| Compound | Symmetry | experiment | Method | Remark | Calculated band gap [eV] |
|---|---|---|---|---|---|
| Cd3Ga2S6 | Fdd2 | - | hybrid DFT (HSE06) | - | 2.57 |
| SiTeS | P2<sub>1</sub>/c | - | r2SCAN+rVV10 | - | 2.15 |
| Sc<sub>2</sub>Th<sub>3</sub>N<sub>6</sub> | C2/m | - | hybrid DFT (HSE06) | - | 2.04 |
| ordered Ge<sub>0.25</sub>Si<sub>0.75</sub>C | P3m1 | - | r2SCAN+rVV10 | - | 2.30 |
| TaVB<sub>2</sub> | Pmc2<sub>1</sub> | - | DFT (r2SCAN) | - | 0.00 |
| KVTeO<sub>6</sub> | P-31c | - | DFT (r2SCAN) | - | 1.90 |
| NbSbO<sub>4</sub> | Pna2<sub>1</sub> | band gap 3.1 eV (powder, diffuse reflectance) | hybrid DFT (HSE06) | - | 3.74 |
| SrAgCuSiTe<sub>4</sub> | I-4 | - | DFT (r2SCAN) | - | 0.81 |
| Y<sub>2</sub>TiSb<sub>4</sub>F<sub>30</sub> | C2/m | - | DFT (r2SCAN) | - | 4.97 |
| Ca<sub>7</sub>GeNb<sub>8</sub>F<sub>48</sub> | R3m | - | DFT (r2SCAN) | - | 0.30 |
| BiSbTe | Pnma | - | hybrid DFT (HSE06) | - | 0.08 |
| Ca5V3O13 | P-6 | - | hybrid DFT (HSE06) | - | 4.00 |
| Mg<sub>3</sub>Ga<sub>10</sub>Sn<sub>3</sub>P<sub>16</sub> | P-43n | - | hybrid DFT (HSE06) | - | 2.17 |
| NaSbTe<sub>2</sub> | P-3m1 | NaSbTe2 (alloy, Fm-3m): band gap 0.47 eV | r2SCAN+rVV10 | - | 0.86 |
| HoSeCl | Pmmn | - | hybrid DFT (HSE06) | 4f levels left out | 3.12 |
| LaTiO<sub>2</sub>N | P2<sub>1</sub>2<sub>1</sub>2<sub>1</sub> | - | HSE06+D3 | - | 2.65 |
| Sr<sub>2</sub>HfO<sub>4</sub> | Pbca | - | hybrid DFT (HSE06) | - | 5.67 |
| rock-salt CaO | - | band gap 6.9 eV (direct, from optical data) | HSEsol | - | 5.21 |
| CdNiSi2O6 | C2/c | - | r2SCAN+U | - | 3.32 |
| NbReO6 | P21 | - | hybrid DFT (HSE06) | - | 3.22 |
| Cs<sub>2</sub>KCa<sub>2</sub>F<sub>7</sub> | I4/mmm | - | hybrid DFT (HSE06) | - | 8.37 |
| Al<sub>3</sub>VO<sub>6</sub> | P2 | - | DFT (r2SCAN) | - | 0.65 |
| Hf<sub>3</sub>AlC<sub>2</sub> MAX phase | - | - | DFT (r2SCAN) | - | 0.00 |
| AlIrTa<sub>2</sub>O<sub>8</sub> | Cmm2 | - | PBE0 | - | 3.44 |
| Na<sub>2</sub>Y<sub>2</sub>B<sub>2</sub>TeO<sub>10</sub> | P2<sub>1</sub>/c | - | hybrid DFT (HSE06) | - | 5.03 |
| Co28Al | I-43m | - | DFT (r2SCAN) | - | 0.00 |
| Ba<sub>2</sub>In<sub>2</sub>Te<sub>3</sub> | I2<sub>1</sub>3 | - | hybrid DFT (HSE06) | - | 1.33 |
| LiCdInI4 | Pnma | - | hybrid DFT (HSE06) | - | 2.53 |
| Ba<sub>16</sub>TiOsW<sub>6</sub>O<sub>40</sub> | Cm | - | hybrid DFT (HSE06) | - | 2.12 |
| YAl(BO<sub>3</sub>)<sub>2</sub> | R-3 | - | hybrid DFT (HSE06) | - | 7.39 |
| Ba2V2O7 | P-1 | band gap 3.09 eV (powder, UV-visible absorption edge) | DD-RSH-CAM with spin-orbit coupling | - | 7.21 |
| WGa31Sn8Sb16Te8 | Cm | - | hybrid DFT (HSE06) | - | 0.48 |